r²SCAN+rVV10, with HSE06's ε∞ predicts that LiGdF4 (I41/a) has a static k value of 8.
B3LYP predicts that T′-CuNd2O4 has an a-axis lattice constant of 3.991 angstrom and a c lattice constant of 12.395 angstrom. When CuNd2O4 (I4/mmm) is measured, a = 3.949, c = 12.187 Å (293 K, diffraction).
RPBE predicts that KDP-type NH6AsO4 has an a-axis lattice constant of 7.591 angstrom and a c lattice constant of 8.890 angstrom. In the lab, it shows a = 7.679, c = 7.715 Å (tetragonal, paraelectric, 216 K).
r²SCAN predicts that barringerite (Fe2P) has an atomic volume of 11 Å³/atom. Experimentally, it has a volume of 11.42 Å³/atom (85 K, diffraction).
revPBE predicts that KSbSe2 (P-1, No. 2) has a formation energy from the elements of -0.7 eV per atom.
r²SCAN0 predicts that chalcopyrite CuGaSe2 (I-42d) has a characteristic Debye temperature Θ of 290 K. In the lab, CuGaSe2 (I-42d) shows a Debye temperature of 275 K (chalcopyrite).
HISS gives Li2ZnGe (lithium zinc germanide) (F-43m, No. 216) (on the r2SCAN structure) a calculated energy band gap of 0.5 eV.
DD-r²SCANH with spin-orbit coupling gives K3Cu3Th2S7 (potassium copper thorium sulfide) (Cmcm, No. 63) (on the r2SCAN structure) a calculated energy band gap of 2.8 eV. Experiment gives it an optical gap of 2.49 eV (at an unstated temperature, by optical spectroscopy).
LAK gives L21 SnTiCo2 an atomic volume of 15 Å³/atom. In experiments on it, the volume is 14.02 Å³/atom (diffraction).
rVV10 predicts that topaz-OH (Al2SiO6H2) (Pnma, No. 62) has a formation energy from the elements of -2.5 eV per atom.
BEEF-vdW predicts that Na2Ti2Sb2O (I4/mmm) has an a-axis lattice constant of 4.187 angstrom and a c lattice constant of 16.698 angstrom. Experimentally, Na2Ti2Sb2O (I4/mmm) has a = 4.144, c = 16.561 Å.
revPBE+D3 gives CoB (cobalt boride) (Pnma, No. 62) a calculated energy band gap of 0.0 eV. Experimentally, it has a band gap of 0 eV (a metal, no gap).